According to r2SCAN, AgInS₄Si (I4̄, No. 82) (on the lattice of AgInSiSe4) has a mean distance to the nearest neighbour of 2.284 Å and a mean distance from the S site to its first shell of neighbours of 2.160 Å.
At the BLYP level, ordered Rb₀.₅Na₀.₅MgAs (P4mm, No. 99) shows a volume of 29.1 Å³ per atom.
According to PET-OMAD-S (machine-learned potential), NaSSe₂Tl (Cm, No. 8) (remark: doubtful: it relaxed to a cell whose proportions differ from the given one's by over 8%) has a shear modulus (Hill average) of 8.75 GPa, a Young's modulus (Hill average) of 22.69 GPa, a Poisson's ratio (Hill average) of 0.297, a longitudinal speed of sound in a polycrystal of 2.400 km/s, a transverse speed of sound in a polycrystal of 1.290 km/s and an elastic Debye temperature of 144.1 K.
According to LDA, C₄InScZr₂ (Cmmm, No. 65) (on the lattice of ScInZr2N4) has a theoretical band gap of 0.00 eV.
According to HSE06, Hf2WPd (P4/mmm) has an energy of formation of -0.37 eV per atom.
Experimentally, Ti (P63/mmc) has a volume of 17.66 Å³/atom (diffraction). At the GFN1-xTB (tight binding) level, hcp titanium shows a volume of 18.3 Å³ per atom.
According to mBEEF, Al₃Nb₂TaTi₃W₃ (Imm2, No. 44) has a volume of 16.0 Å³ per atom.
At the r2SCAN+rVV10 level, CoNiSn₄ (R3̄m, No. 166) shows a density of states within about 0.2 eV of the Fermi level of 0.324 states/eV per atom.
At the PBEsol level, RhSn₂ (Fm3̄m, No. 225) (remark: without LO-TO splitting) shows a top optical phonon of 163 cm⁻¹.
At the r2SCAN level, MnNa₂SnTe₄ (P4̄, No. 81) (remark: doubtful: it relaxed to a cell whose proportions differ from the given one's by over 8%) shows a longitudinal speed of sound in a polycrystal of 2.524 km/s, a transverse speed of sound in a polycrystal of 1.113 km/s and an elastic Debye temperature of 112.3 K.
At the r2SCAN level, ordered Hg₀.₂₅Zn₀.₇₅S (Amm2, No. 38) (remark: without LO-TO splitting) shows a top optical phonon of 332 cm⁻¹.
According to r2SCAN, ordered Ca₂AsBr₀.₅I₀.₅ (R3̄m, No. 166) (on the lattice of Sr4As2BrI) has a mean electronic relative permittivity of 5.061, a long-wavelength refractive index (mean over directions) of 2.250 and a birefringence (extraordinary less ordinary index) of -0.169.
According to HSE06, La₄O₉Y₂ (P3m1, No. 156) (remark: doubtful) has a mean electron mass of 1.07 electron masses.
According to r2SCAN, GePb₃S₃Se (R3m, No. 160) has a hole mass (harmonic mean over directions) of 0.157 m_e.
At the r2SCAN level, AlH₆Ti (R3̄, No. 148) (on the lattice of CrAlH6) shows a spin polarisation near the Fermi level of 100 % and a largest spin moment on one atom of 0.643 μB.
At the GFN1-xTB (tight binding) level, ordered In₀.₂₅Al₀.₇₅P₀.₇₅As₀.₂₅ (Pm, No. 6) (on the lattice of GaAl3P3As) (remark: without LO-TO splitting) shows a top optical phonon of 429 cm⁻¹.